First-principles data

compound, symmetry, system, method, result, experimental value
Ti4Mo, "P-1, triclinic", "neutral antisite Ti on the Mo sublattice (Ti_Mo), 30-atom simulation cell", DFT-HSE06, DOS within ~0.4 eV of EF 0.848 states/eV per atom, -
beta-TeO3, -, -, r2SCANh, calculated width of the largest electronic gap close to EF 2.901 eV; calculated ε(lowest unoccupied) − ε(highest occupied) 2.901 eV, "band gap 3.25 eV (VF3-type rhombohedral (phase I, beta-TeO3), powder)"